Simulation summary

We ran PBEsol on HfPtSi (F-43m) and found that its bulk modulus B is 174 GPa.

Experimentally, unstrained ZnTe (sphalerite, F-43m) has a band gap of 2.25 eV (at Γ). We ran PW91 on ZnTe (F-43m) (+3% uniaxial strain along [111], other dimensions held) and found that its computed E$_{gap}$ is 1.1 eV.

When 2H-SnS$_{2}$ is calculated with r2SCAN+D3(BJ), the electron effective mass is 0.43 m_0.

We ran PBEsol on fluorite-type HgF$_{2}$ (uniaxial strain ε = -2.4% along [111]) and found that its strain energy E$_{s}$ is 0.795 meV/atom and its longitudinal stress in uniaxial tension (+) or compression (−) is -0.662 GPa.

When cubic Laves phase SrPd$_{2}$ (Fd$\bar{3}$m, no. 227) is calculated with PET-OMAD-S (machine-learned potential), the bulk modulus B is 90 GPa.

We ran PBEsol on LaIrSi3 (I4mm) (-2% biaxial strain in the (001) plane) and found that its c-axis resistivity–mean free path product is 20.41 10⁻¹⁶ Ω m², its strain energy E$_{s}$ is 10.61 meV/atom and its average in-plane stress (tensile positive) is -4.932 GPa.

When AlPSe$_{4}$ (I$\bar{4}$, no. 82) is calculated with vdW-DF-C09, the ΔE$_{f}$ is -0.4 eV atom⁻¹.

When Al$_{3}$Cu (Pm$\bar{3}$m, no. 221) is calculated with PBE (remark: doubtful: it includes the strain energy of another functional's geometry), the ΔE$_{mix}$ vs. Fm$\bar{3}$m Cu and Fm$\bar{3}$m Al is -51.03 meV/atom.

We ran PET-OMAD-S (machine-learned potential) on ordered Cd$_{0.5}$Zn$_{0.5}$Se (P$\bar{4}$m2, no. 115) (uniaxial strain ε = -1% along [001]) and found that its atomic volume is 25 Å3/atom.

When B$_{3}$P$_{2}$N (Imm2, no. 44) is calculated with PBEsol, the atomic volume is 10 Å3/atom.

When GaBPSb (P3m1, no. 156) (+3% biaxial (0001) strain at constant perpendicular cell length) is calculated with PBEsol, the hole eff. mass (directional harmonic avg.) is 0.206 m_0, the strain energy E$_{s}$ is 23.73 meV/atom and the average in-plane stress (tensile positive) is 6.252 GPa.

We ran LDA on L10 PdAu (P4/mmm) and found that its bulk modulus B is 212 GPa.

We ran r2SCAN on δ-Al$_{3}$Ni$_{2}$ (P$\bar{3}$m1, no. 164) (at p = 2 GPa) and found that its computed E$_{gap}$ is 0.0 eV.

We ran r2SCAN on HfNbC$_{2}$ (P4/mmm, no. 123) (superlattice period 1 + 1) and found that its bulk modulus B is 278 GPa.

Measurements on BeSe (F-43m) find a smallest direct gap of 5.5 eV (zincblende, direct gap at zone centre). When B3 BeSe is calculated with GW (G0W0 from PBE), the computed E$_{g}$ (direct) is 5.812 eV.

When BaHI (P4/nmm) is measured, the volume is 30.56 Å³/atom (diffraction). When BaHI (P4/nmm, no. 129) is calculated with PBE+D3(BJ), the atomic volume is 29 Å3/atom.